MgH2P2O6·4H2O (P-1): theory against experiment

Volume
- calculated, r2SCAN+rVV10: 9.04 Å³/atom
- expt.: 9.35 Å³/atom (223 K, diffraction)